First-principles data

rVV10 run on PdSeO3 in C2/m, sheet, 1 layer (remark: doubtful: the gap is so narrow that the bands may be inverted) finished: electron effective mass = 0.87 electron masses
HSE06 run on HfGeN2O in #8, C replacing N (C(N)) (next to 2 Ge and 1 Hf), 1 in 14 finished: computed widest gap near the Fermi level = 2.774 eV, computed gap between filled and empty levels = 2.774 eV, net spin moment of the cell = 1 μB
TM run on Rb2LiRhH6 (11-20) surface in #164, 11.8 Å film finished: ionization energy = 4.21 eV
r²SCAN+D3(BJ)-ATM run on LaZrSbO6 (11-20) surface in #149, 8.1 Å film finished: electron affinity = 3.74 eV
BLYP run on Ti3PtC2 in #194, Si replacing C (Si(C)), 1 in 16 (remark: doubtful: it includes the strain energy of another functional's geometry) finished: substitution energy = 3.58 eV
r2SCAN run on Ta11Ru (001) surface in #71, 6.9 Å film finished: density of states within about 0.2 eV of the Fermi level = 1.185 states/eV per atom
SG4 run on HfTaN in #129 finished: volume = 13.8 Å³ per atom
r²SCAN+rVV10 run on pyrite-type magnesium dioxide finished: computed widest gap near the Fermi level = 4.867 eV, computed gap between filled and empty levels = 4.867 eV; vs experiment: MgO2 (Pa-3): optical gap 4.41 eV (nanostructure, UV-Vis absorption)
r2SCAN run on Pb2CdSe2Te (010) surface in #71, 12.1 Å film finished: computed band gap = 0.57 eV
HSE06+D3(BJ) run on SbAt3 in #148, free-standing 2D crystal, 1 layer finished: electron affinity = 4.00 eV
HSE06 run on PtOF2, Se replacing F (Se(F)) (2-fold site) in a sheet, 1 in 16 (remark: doubtful) finished: ionization energy = 8.55 eV
HSE06 run on Zr8Ga4CN3 in #164, neutral vacant Ga site (Va(Ga)) (site 2 of 2), 48-atom cell finished: density of states within about 0.4 eV of the Fermi level = 0.310 states/eV per atom
r2SCAN run on FeCo5Pt6 in #123 (remark: doubtful: it includes the strain energy of another functional's geometry) finished: formation energy = -0.18 eV per atom
MS1 run on Ru4Zn2GaGe in #123, neutral vacant Ga site (Va(Ga)), 32-atom cell finished: density of states within about 0.4 eV of the Fermi level = 1.082 states/eV per atom
LDA run on Pb4S3Se in P-1, neutral Se vacancy, 32-atom cell, from the pure elements (remark: doubtful: it includes the strain energy of another functional's geometry) finished: formation energy = 2.37 eV
r2SCAN run on CdGaSbTe (11-20) surface in #160, 6.6 Å film finished: computed band gap = 0.81 eV
HISS run on Hf2Nb2CN3 (110) surface in #10, 5.3 Å film (remark: doubtful: it includes the strain energy of another functional's geometry) finished: surface energy = 2.06 J/m²
optB88-vdW run on KGaSe2 (001) surface in #15, 10.7 Å film finished: electron affinity = 2.70 eV
r2SCAN run on Zr4CuC2N in R-3m finished: formation energy = -1.05 eV per atom
SCAN+rVV10 run on MgLaIr2Ge2 in #164, Zr replacing La (Zr(La)), 1 in 6 finished: density of states within about 0.4 eV of the Fermi level = 0.588 states/eV per atom
r²SCAN+rVV10 run on InNbO4 in P2/c, Se substituting for In, 1 in 4 (remark: doubtful: the result may have an error that comes from the set-up or the analysis) finished: largest spin moment on one atom = 0.247 μB
mBEEF run on Ru4PdSi5 in #123 finished: density of states within about 0.2 eV of the Fermi level = 0.179 states/eV per atom
PBEsol run on Ca2MgO3 in #164 finished: volume = 12.1 Å³ per atom
r2SCAN run on zirconium dodecaboride (001) surface in #225, 11.0 Å film finished: surface energy = 3.97 J/m²